With r2SCAN+SOC, we obtain for Al$_2$Ga$_4$P$_3$Sb$_3$ [Cm] a calculated maximum gap around the Fermi energy of 0.770 eV and a calculated ε(lowest unoccupied) − ε(highest occupied) of 0.770 eV.
Calculations on Mg substituting for Sr in tetragonal SrHfO3 [I4/mcm] (1 in 6) with AM05 yield a calculated maximum gap around the Fermi energy of 4.061 eV and a calculated ε(lowest unoccupied) − ε(highest occupied) of 4.061 eV. Experiment gives undoped SrHfO3 (cubic perovskite, Pm-3m) a band gap of 6.1 eV.
Calculations on a substitutional As impurity at the Bi site (As$_\text{Bi}$) in Bi$_2$MgO$_6$ [P4$_2$/mnm] (As doping level: 25%) with DFT (r2SCAN) yield a calculated maximum gap around the Fermi energy of 0.910 eV and a calculated ε(lowest unoccupied) − ε(highest occupied) of 0.028 eV. In the lab, undoped Bi2MgO6 (P42/mnm) shows an optical gap of 1.8 eV (diffuse reflectance).
Calculations on a substitutional In impurity at the Ga site (In$_\text{Ga}$) in chalcopyrite silver thiogallate (In doping level: 25%) with DFT (PBEsol) yield a calculated maximum gap around the Fermi energy of 0.736 eV and a calculated ε(lowest unoccupied) − ε(highest occupied) of 0.736 eV. As measured, undoped AgGaS2 (chalcopyrite, I-42d) has a band gap of 2.73 eV (300 K).
Calculations on In$_3$Sc$_2$YN$_6$ [Pmmm] with revPBE0 yield a calculated maximum gap around the Fermi energy of 1.808 eV and a calculated ε(lowest unoccupied) − ε(highest occupied) of 1.808 eV.
Calculations on Ga$_3$In$_5$Se$_5$S$_3$ [P3m1] with RS-DDH yield a calculated maximum gap around the Fermi energy of 1.444 eV and a calculated ε(lowest unoccupied) − ε(highest occupied) of 1.444 eV.
Calculations on a substitutional Ge impurity at the As site (Ge$_\text{As}$) (site 2 of 3) in Al$_7$As$_5$Sb$_2$ [Imm2] (Ge doping level: 10%) with hybrid DFT (HSE06) yield a calculated maximum gap around the Fermi energy of 1.064 eV and a calculated ε(lowest unoccupied) − ε(highest occupied) of 0.000 eV.
With PBE0, we obtain for Lu$_2$O$_2$S (lutetium oxysulfide) [P-3m1] a calculated maximum gap around the Fermi energy of 4.891 eV and a calculated ε(lowest unoccupied) − ε(highest occupied) of 4.891 eV. As measured, it has a band gap of 4.48 eV (powder, diffuse reflectance).
Calculations on Sn3Ge5Se5Te3 [Pm] with r2SCAN50 yield a calculated maximum gap around the Fermi energy of 2.259 eV and a calculated ε(lowest unoccupied) − ε(highest occupied) of 2.259 eV.
With HISS, we obtain for Ga$_4$In$_2$As$_3$Sb$_3$ [P31m] a calculated maximum gap around the Fermi energy of 0.642 eV and a calculated ε(lowest unoccupied) − ε(highest occupied) of 0.642 eV.
With HSE06@PBE, we obtain for the neutral O self-interstitial (O$_\text{i}$) in NaAuO$_2$ (sodium aurate) [P2$_1$/m] (32-atom host supercell) a calculated maximum gap around the Fermi energy of 2.991 eV and a calculated ε(lowest unoccupied) − ε(highest occupied) of 2.991 eV.
With hybrid DFT (HSE06), we obtain for a neutral Y antisite on the Sc site (Y$_\text{Sc}$) (site 1 of 3) in InSc$_3$Y$_2$N$_6$ [C2] (36-atom host supercell) a calculated maximum gap around the Fermi energy of 1.767 eV and a calculated ε(lowest unoccupied) − ε(highest occupied) of 1.767 eV.